Calculated properties

Q: What does DFT (PBEsol) give for Mg1 Rh5 in R32?
A: The elastic constant C33 is 407.3 GPa, the elastic constant C44 is 80.34 GPa, the Poisson's ratio (Hill average) is 0.313, the longitudinal speed of sound in a polycrystal is 5.800 km/s, the transverse speed of sound in a polycrystal is 3.027 km/s and the elastic Debye temperature is 420.2 K.

Q: What does r2SCAN meta-GGA give for C1 Si1 Sn1 in P-3m1?
A: The elastic constant C33 is 248.8 GPa, the elastic constant C44 is 44.31 GPa, the Poisson's ratio (Hill average) is 0.236, the longitudinal speed of sound in a polycrystal is 6.161 km/s, the transverse speed of sound in a polycrystal is 3.622 km/s and the elastic Debye temperature is 457.2 K.

Q: What does MN15-L give for Br2 Cl4 Cs2 Mn1 in I4/mmm (remark: doubtful)?
A: The mean electron effective mass is 0.65 m_e.

Task: estimate the HSE06 hybrid DFT result for Ba1 Ga5 in P6/mmm.
Answer: lowest optical phonon at the zone centre (negative if imaginary) 58.99 cm⁻¹

Task: estimate the HSE06 hybrid DFT result for barium arsenide in P-3m1.
Answer: computed band gap 0.66 eV

Q: What does r2SCAN meta-GGA give for Rb1 Rh1 Te2 in R-3m?
A: The formation energy is -0.72 eV/atom.

Q: What does r2SCAN meta-GGA give for delafossite ScCuO2 in R-3m (ε_[0001] = -3.6%, uniaxial)?
A: The computed band gap is 2.53 eV.
Experimentally, unstrained ScCuO2 (3-layer polytype, R-3m) has an optical gap of 3.88 eV (powder, UV-vis absorption spectra).

Q: What does HSE06 hybrid DFT give for Nb2 O8 Sn1 Sr1 in C2/m (remark: without LO-TO splitting)?
A: The highest zone-center phonon frequency is 936 cm-1.

Task: estimate the mBEEF result for Mo1 N1 Ta1 in P4/nmm.
Answer: volume 12.4 Å³/atom
In experiments on it, the volume is 12.34 Å³/atom (diffraction).

Task: estimate the HSE12s result for In1 Mg1 Sc2 in Pmmm (remark: doubtful).
Answer: mean Fermi velocity 4.069 10⁵ m/s

Q: What does HSE06+BSE give for LiGeF3 in R3m?
A: The binding energy of the lowest direct exciton is 1.188 eV, the energy of the lowest bright exciton is 5.013 eV and the refractive index at 589 nm with excitons is 1.775.

Task: estimate the MACE-MPA-0 (machine-learned potential) result for Tl2MnSnTe4 in I-42m.
Answer: formation energy -0.27 eV/atom

Task: estimate the HSE06 hybrid DFT result for Au1 Cl1 I2 Na4 in P2/m.
Answer: computed smallest direct gap 3.067 eV

Task: estimate the HSE06 hybrid DFT result for Pd1 Ti2 Zn1 in I4/mmm.
Answer: volume 15.4 Å³/atom

Task: estimate the SOGGA result for Be1 Cd1 O2 in I-42d (P = 4.5 GPa).
Answer: volume 10.0 Å³/atom

Q: What does PET-OMat-S (machine-learned potential) give for N4 Nb1 Ti1 Zr2 in P3m1?
A: The formation energy is -1.54 eV/atom.

Q: What does SevenNet-l3i5 (machine-learned potential) give for N6 Nb5 V1 in R32?
A: The formation energy is -1.01 eV/atom.

Q: What does DFT (PBEsol) give for Cl6 Cs2 Si1 in Fm-3m?
A: The Poisson's ratio (Hill average) is 0.277, the longitudinal speed of sound in a polycrystal is 2.489 km/s, the transverse speed of sound in a polycrystal is 1.383 km/s and the elastic Debye temperature is 149.2 K.

Task: estimate the DFT (PBEsol) result for Cu1 In3 La4 in Pmm2 (ε_[010] = -0.5%, uniaxial).
Answer: volume 29.5 Å³/atom

Q: What does DFT-LDA give for Al1 Ca3 Ga2 O14 Si2 Ta1 in C2 (remark: doubtful: it includes the strain energy of another functional's geometry)?
A: The formation energy is -3.16 eV/atom.

Task: estimate the DFT-LDA result for Mg1 Sn1 Te4 Zn2 in I-4.
Answer: formation energy -0.33 eV/atom

Q: What does AM05 give for Au1 Pd2 Zn3 in P4/mmm (P = 10 GPa)?
A: The computed band gap is 0.00 eV.

Q: What does r2SCAN meta-GGA give for Cu2 Ge1 S2 Te2 Zn1 in Fmm2 (P = 4 GPa)?
A: The lowest optical phonon at the zone centre (negative if imaginary) is 50.68 cm⁻¹.

Q: What does r2SCAN+D3(BJ)-ATM+SOC give for In2 La1 N4 Sc1 in Cmmm?
A: The volume is 13.7 Å³/atom.